Simulation summary

Within SevenNet-l3i5 (machine-learned potential), Co3Cu3Sn2 in Amm2 is found to have an incompressibility of 133 GPa.

Within DFT (PBE), high quartz (SiO₂) (+1.5% (0001) biaxial strain) is found to have a V/N of 14.2 Å3/atom. When unstrained SiO2 (P6222) is measured, the volume is 13.23 Å³/atom (diffraction).

Within DFT (PBE), Pb₂HfTiO₆ in P4/mmm, tetragonal (remark: doubtful: it includes the strain energy of another functional's geometry) is found to have a formation energy per atom of -2.41 eV per atom.

In₂FBr in P4/mmm, tetragonal was studied in PET-MAD-S 1.6 (machine-learned potential), where its formation energy per atom equals -1.04 eV per atom.

Within DFT (PBE), La₂S₂Te in P3̄m1, trigonal (keeping the Nd₂S₂Te lattice) (remark: without LO-TO splitting) is found to have a top zone-centre optical mode of 267 cm-1.

Within DFT (LDA), MoVS2Se2 in P3m1 (-1.2% biaxial strain in the (0001) plane) is found to have a largest on-site spin moment of 0.601 μB.

La2FeAlO6 in P4/mmm (at 5 GPa) was studied in DFT (PBE) (remark: doubtful), where its largest on-site spin moment equals 2.089 μB.

8H-SiC in P6₃mc, hexagonal (+1% (0001) biaxial strain) was studied in GFN1-xTB (tight binding), where its calculated smallest valence-to-conduction band gap at the same k-point equals 2.844 eV. Measurements on unstrained SiC (3C, F-43m) find a smallest direct gap of 6.0 eV (298 K).

Within PW91, CoPdCu in P3̄m1, trigonal (-1.5% (0001) biaxial strain) is found to have a density of electronic states g(E) within roughly 0.2 eV on either side of the Fermi level of 0.891 states/eV per atom, a spin polarization ratio near the Fermi energy of -59.31 % and a largest on-site spin moment of 1.750 μB.

Within DFT (PBEsol), a sheet of Sn4S5Te2Se (remark: doubtful) is found to have a work function φ of 5.17 eV.

Within GW (G0W0 from PBE), AlBN2 in P-4m2 is found to have a calculated smallest valence-to-conduction band gap at the same k-point of 4.524 eV.

Te in Pm-3m was studied in BLYP, where its V/N equals 35.8 Å3/atom. As measured, Te (P3121) has a volume of 33.94 Å³/atom (diffraction).

Y4AgHg2In in R-3m was studied in r²SCAN+SOC, where its calculated band gap equals 0.00 eV.

Within DFT (PBEsol), rhombohedral perovskite BiAlO₃ is found to have a V/N of 11.0 Å3/atom.

hexagonal BN (-1% strain applied along the [112̄0] axis) was studied in rev-vdW-DF2 (remark: doubtful), where its harmonic mean of the directional hole effective masses equals 0.935 m_0.

Within DFT (PBE), ZrTaSi₂ in P2₁/m, monoclinic (-0.8% strain applied along the [001] axis) is found to have a density of electronic states g(E) within roughly 0.2 eV on either side of the Fermi level of 0.457 states/eV per atom, an energy difference ΔE with respect to the unstrained lattice of 0.559 meV atom⁻¹ and a stress along the uniaxial loading direction (positive for tension) of -1.450 GPa.